We ran PET-OMAD-S (machine-learned potential) on ZnGeN2 (zinc germanium dinitride) [P-6m2] (remark: without LO-TO splitting) and found that its highest Γ-point phonon frequency is 520 cm-1. When ZnGeN2 (Pna21) is measured, the highest zone-centre phonon is 785.9 cm⁻¹ (single crystal, polarized micro-Raman).
We ran MACE-MPA-0 (machine-learned potential) on NiGeC [F-43m] (remark: without LO-TO splitting) and found that its highest Γ-point phonon frequency is 246 cm-1.